With HSE12s, we obtain for a (101̄0)-oriented surface of hexagonal Ni₆Ge₂Si (space group P6̄2m) (11.1 Å film) (remark: doubtful: it includes the strain energy of another functional's geometry) a surface energy of 1.9 J/m2. With r2SCAN, we obtain for the Al_Ge defect in hexagonal ScAgGe (space group P6̄m2) (1 in 12) a substitution energy of 0.1 eV. Calculations on a (112̄0)-oriented surface of hexagonal CaNbB₄ (space group P6/mmm) (6.2 Å film) with r²SCAN+D3(BJ) yield a surface energy of 3.0 J/m2. With r2SCAN, we obtain for the Kᵢ[0] defect in tetragonal K₂Na₂SSe (space group P4mm) (24-atom cell) a theoretical widest gap near the Fermi level of 2.821 eV and a theoretical gap between filled and empty levels of 0.000 eV. Calculations on a (112̄0)-oriented surface of rhombohedral Sn₂Ge₃SeTe₄ (space group R3m) (6.5 Å film) with r2SCAN (remark: doubtful: the cell's symmetry or starting geometry may have kept it from a lower structure) yield a theoretical smallest direct gap of 0.875 eV. With r2SCAN, we obtain for a neutral Co-on-Ni antisite in Mo2CoNi (space group P4/mmm) (32-atom cell) a mean outward shift of the defect site's first shell of neighbours of 0.004 Å and a largest shift of a host atom of 0.035 Å. Calculations on the Pb_In defect (site 3 of 5) in monoclinic In₅P₂Sb₃ (space group Cm) (1 in 15) with PBEsol (remark: doubtful) yield a net spin moment of the cell of 0.434 μB and a largest spin moment on one atom of 0.068 μB. With r2SCAN, we obtain for rhombohedral Ce₅Fe₂B₆ (space group R3̄m) a lattice constant a of 5.386 Å and a lattice constant c of 20.90 Å. Calculations on the Cl_N defect (site 1 of 3) in trigonal HfZrCN (space group P3m1) (1 in 9) with HSE06 yield a substitution energy of 3.9 eV. With r2SCAN, we obtain for Pb4SSe2Te (space group P4/mmm) a lattice constant a of 4.420 Å and a lattice constant c of 12.38 Å. Calculations on a (110)-oriented surface of orthorhombic iridium monosilicide (9.8 Å film) with LDA yield a work function of 4.9 eV. When IrSi (Pnma) is measured, the work function is 5.08 eV (photoemission in UHV). Calculations on a (101̄1)-oriented surface of rhombohedral LaY₄ (space group R3̄m) (9.2 Å film) with r2SCAN yield a mean distance to the nearest neighbour of 3.474 Å, a distance between the film's outermost nuclei of 8.364 Å and a shortest distance between two atoms of 3.401 Å. Calculations on the P_Te defect (3-fold site) in Chevrel-phase Mo₃Te₄ (1 in 16) with PBEsol yield a substitution energy of 0.8 eV. With MACE-MPA-0 (machine-learned potential), we obtain for orthorhombic Ca₂CdAsBi (space group Cmc2₁) (remark: without LO-TO splitting) a highest zone-center phonon frequency of 193 cm-1. With HSE06, we obtain for a (0001)-oriented surface of rhombohedral Mg₄PdAu₂ (space group R3̄m) (7.3 Å film) (remark: doubtful) a density of states within about 0.2 eV of the Fermi level of 0.353 states/eV per atom. With TASK, we obtain for a (010)-oriented surface of monoclinic Ca₂RuSi₂ (space group C2/m) (8.5 Å film) a density of states within about 0.2 eV of the Fermi level of 0.308 states/eV per atom.